Calculated properties

Formula & Space group & Case & Functional & Remark & Result & experiment \\
\hline
Mg3O2(SeO3) & P-1 & - & r2SCAN+rVV10 & - & formation energy -2.27 eV/atom & - \\
Cu7O12As2 & P-1 & - & r2SCAN & - & formation energy -0.91 eV/atom & - \\
CuZrO3 (copper zirconate) & P21 & - & r2SCAN & - & density 6.00 g/cm³; energy above competing phases 41 meV/atom; cohesive energy 6.13 eV/atom & - \\
Mn3Hf2SiH3 & R3m & - & r2SCAN & - & volume 10.6 Å³/atom & - \\
SnRu6VTi2Ge2 & I4/mmm & - & PBEsol & - & density 10.09 g/cm³; energy above competing phases 20 meV/atom; states at Fermi level 0.30 per eV per atom & - \\
Cu5Co3 & P-3m1 & - & r2SCAN & - & density 9.17 g/cm³; energy above competing phases 15 meV/atom; cohesive energy 4.19 eV/atom; states at Fermi level 0.44 per eV per atom & - \\
Sc3LaSi3 & Immm & - & r2SCAN & - & volume 21.5 Å³/atom & - \\
rock-salt scandium(III) nitride & Fm-3m & - & r2SCAN & - & volume 11.4 Å³/atom & volume = 10.94 Å³/atom (diffraction) \\
Mn3O6S & R3 & - & r2SCAN+U & - & shear modulus 14 GPa; Young's modulus 38 GPa & - \\
VGd & P21/c & - & r2SCAN & the magnetic order is undecided & net magnetic moment 3.48 μB/atom & - \\
BeZn2O3 & Cmc21 & - & r2SCAN & - & net magnetic moment 0.00 μB/atom & - \\
Mn4Co & R-3m & (11-20) surface & r2SCAN & - & work function 4.49 eV & - \\